compound  symmetry  measured  theory  formation energy [eV per atom]
Ta2Zn2KF15  #167  -  r2SCAN  -3.2
AcNiC2  Amm2  -  PBEsol  -0.2
Os4Mn5La7O24  #1  -  r2SCAN  -2.5
Sc3AsTe2  C2/m  -  r2SCAN  -1.4
SrRu8O20  P-421m  -  r2SCAN  -1.2
hexagonal SnMn3  -  -  r2SCAN  0.0
Hf4Sn2N3  P-3m1  -  r2SCAN  -1.3
ScHf4O10H  #29  -  r2SCAN  -3.5
BaHfN2  P4/nmm  -  PBEsol  -1.4
HgMgAgTlS4  #82  -  r2SCAN  -0.6
Al5C3N  P63/mmc  -  r2SCAN  -0.5
W2Mg5N7  #2  -  r2SCAN  -0.9
C14 Fe2Sc  -  -  r2SCAN  -0.1
Mg2CdS3  Fdd2  -  r2SCAN  -1.4
W3B  #63  -  r2SCAN  -0.1
Mg3Co8Ni12B6  Fm-3m  -  r2SCAN  -0.2
Ag11V12O36  C2  -  r2SCAN+U  -1.7
Ga3Ta2Zr3C  #63  -  r2SCAN  -0.6
Li2CuVO4  Pmn21  -  r2SCAN  -2.2
rhombohedral YOF  #166  formation enthalpy = -1235 kJ/mol (powder, 298 K, oxide melt drop solution calorimetry)  r2SCAN  -4.2
Bi2AuPtLa2  #164  -  r2SCAN+D4  -1.0
WAs2S2  #7  -  r2SCAN+rVV10  -0.5
Sr2KPCl2  #194  -  r2SCAN  -2.0
Sn3Ge19Si4  #5  -  r2SCAN+rVV10  0.0